[PBEsol] NdBi2O4Cl [P4/mmm]: V/N = 16.8 Å3/atom [experiment: volume 17.16 Å³/atom (diffraction)]
[r2SCAN] YSc2Sn4 [Immm]: density of electronic states g(E) within roughly 0.2 eV on either side of the Fermi level = 0.490 states/eV per atom
[r2SCAN] NiAgIr6 [P4/mmm, No. 123]: stiffness matrix element C13 = 230.4 GPa, stiffness matrix element C33 = 433.0 GPa, stiffness matrix element C44 = 153.9 GPa, largest atomic spin magnetic moment = 1.048 μ_B, VRH Poisson's ratio = 0.307, aggregate compressional wave velocity VP = 4.959 km/s
[CAM-B3LYP] W3S2Se2Te2 [P3m1], at 1.5 GPa (remark: doubtful: the step to a band edge, which was taken from another method's bands, may not hold here): computed min. direct gap = 4.599 eV
[HSE06] MoNi3 [Pmmn, No. 59], (001) plane strained biaxially by +0.8%: density of electronic states g(E) within roughly 0.2 eV on either side of the Fermi level = 0.459 states/eV per atom, E_strained − E_unstrained = 1.819 meV atom⁻¹, average in-plane stress (tensile positive) = 3.400 GPa
[AM05] BaCuZn2 [R3m, No. 160]: E_f = -0.12 eV atom⁻¹
[PET-MAD-S 1.6 (machine-learned potential)] TiNbRu3Al3 [Pmm2, No. 25]: E_f = -0.46 eV atom⁻¹
[SevenNet-l3i5 (machine-learned potential)] Co2BC [P-6m2, No. 187]: V/N = 8.0 Å3/atom
[PET-OMat-S (machine-learned potential)] CsNaInBi [R3m, No. 160]: E_f = -0.26 eV atom⁻¹
[PBEsol] MgCd2HgSe4 [P3m1, No. 156]: bulk elastic modulus = 51 GPa
[r2SCAN] SrNiRuGe2 [I-4m2], +1.6% biaxial strain in the (100) plane: V/N = 19.0 Å3/atom
[MGGAC] Ag2MnF6 [C2/m, No. 12]: computed energy gap = 1.55 eV
[r2SCAN] HfCuZn [P-62m, No. 189]: unit cell dimension a = 6.809 Å, c-axis lattice parameter = 3.489 Å, crystallographic density Dx = 10.93 g/cm3, ⟨dNN⟩ = 2.571 Å
[PBEsol+DMFT] Pd5Ge [C2/m]: maximum PM-phase persistent d-shell moment = 0.023 μ_B, instantaneous d-shell moment (maximum over sites) = 0.691 μ_B, mass enhancement factor = 1.060
[HSE06] NaRuBiSbO6 [R3, No. 146]: magnetic moment per atom = 0.10 μB/atom
[PBEsol] BaPbCu2Se2F2 [P4mm, No. 99]: V/N = 18.7 Å3/atom